{"formula": "Dy4GaSbS9", "sg": "#41", "xc": "BLYP", "ΔEf [eV/atom]": -1.6}
{"formula": "chalcopyrite zinc tin phosphide", "sg": "#122", "xc": "optB88-vdW", "elastic stiffness coefficient c33 [GPa]": 101, "elastic stiffness coefficient c44 [GPa]": 50.4, "elastic stiffness coefficient c66 [GPa]": 50.0}
{"formula": "lanthanum hexaboride", "sg": "#221", "xc": "BLYP", "polycrystalline shear modulus G [GPa]": 125, "E_iso [GPa]": 300, "isotropic Poisson ratio ν": 0.197, "elastic stiffness coefficient c11 [GPa]": 444, "elastic stiffness coefficient c12 [GPa]": 25.4, "elastic stiffness coefficient c13 [GPa]": 25.4, "measured": "Young's modulus 478 GPa (CaB6 type), Poisson's ratio 0.2, C11 453.3 GPa (single crystal, 300 K, sound velocity), C12 18 GPa (single crystal, 200 K, ultrasonic)"}
{"formula": "LiCa3OsO6", "sg": "#167", "xc": "r2SCAN+rVV10", "lattice parameter a [Å]": 9.216, "lattice parameter c [Å]": 10.711, "measured": "a = 9.274, c = 10.78 Å (290 K, diffraction)"}
{"formula": "Ca2AlTaO6", "sg": "P21/c", "xc": "HSE06+D3", "lattice parameter a [Å]": 5.314, "length of lattice vector b [Å]": 5.379, "lattice parameter c [Å]": 9.217, "interaxial angle β [degrees]": 125.06}
{"formula": "DyFeO3 orthoferrite", "xc": "revPBE+D3", "ΔEf [eV/atom]": -2.4, "measured": "formation enthalpy -1379 kJ/mol (compiled experimental thermochemistry)"}
{"formula": "beryllium carbide", "sg": "#225", "xc": "r2SCAN", "mean atomic volume [Å^3/atom]": 7, "measured": "volume 6.77 Å³/atom (diffraction)"}
{"formula": "BaGd2CuO5", "sg": "Pnma", "xc": "r2SCAN+D3", "m_spin(Gd) [μB]": 6.86, "m_spin(Cu) [μB]": 0.62}
{"formula": "cubic perovskite potassium nickel trifluoride", "xc": "revPBE+D3", "bulk modulus B [GPa]": 72, "measured": "bulk modulus 83.41 GPa (perovskite, 298 K, isothermal, ultrasonic pulse)"}
{"formula": "NiTa2O6", "sg": "P42/mnm", "xc": "r2SCAN", "ΔEf [eV/atom]": -2.7}
{"formula": "chalcopyrite copper indium telluride", "xc": "LDA", "polycrystalline shear modulus G [GPa]": 22.5, "E_iso [GPa]": 59.6, "isotropic Poisson ratio ν": 0.323, "elastic stiffness coefficient c11 [GPa]": 74.9, "elastic stiffness coefficient c12 [GPa]": 47.4, "elastic stiffness coefficient c13 [GPa]": 46.5, "measured": "Young's modulus 64 GPa (chalcopyrite, ultrasound), Poisson's ratio 0.313"}
{"formula": "KYbSiS4", "sg": "#4", "xc": "PBE", "net magnetic moment μ [μB/atom]": 0.1}